Simulation summary

Q: What does r2SCAN give for Ga6Ge5 in R-3c, No. 167?
A: The calculated electronic band gap is 0.00 eV.

Task: estimate the HSE06 result for Li2Fe(SO4)2 in P21/c.
Answer: calculated electronic band gap 4.21 eV

Q: What does HSE06 give for NaLi2MnH6 in R3?
A: The calculated electronic band gap is 2.58 eV.

Task: estimate the r2SCAN+rVV10 result for KAgPaTe3 in Cmcm.
Answer: calculated electronic band gap 0.80 eV

Q: What does HSE06 give for Zn3(PO4)2·8H2O in C2/m, No. 12?
A: The calculated electronic band gap is 6.19 eV.

Q: What does GW (G₀W₀@r2SCAN) give for rhombohedral La2NiMnO6 in R-3?
A: The calculated electronic band gap is 2.72 eV.
Experimentally, La2NiMnO6 (phase not stated) has a band gap of 1.08 eV (direct).

Task: estimate the HSE06 result for NiMn4O8 in C2/m, No. 12.
Answer: calculated electronic band gap 0.00 eV

Task: estimate the HSE06 result for Yb2Ge in Pnma, No. 62.
Answer: calculated electronic band gap 0.10 eV

Q: What does HSE06 give for KTP-type NaTiO(PO4)?
A: The calculated electronic band gap is 5.04 eV.

Task: estimate the HSE06 result for Th3As4 in I-43d.
Answer: calculated electronic band gap 0.59 eV
Experimentally, it has a band gap of 0.39 eV (experimental value quoted from Schoenes et al.).

Q: What does r2SCAN+U give for CoP3O9 in P212121?
A: The calculated electronic band gap is 1.87 eV.

Task: estimate the r2SCAN result for Ag3Zn4 in P63/m, No. 176.
Answer: calculated electronic band gap 0.00 eV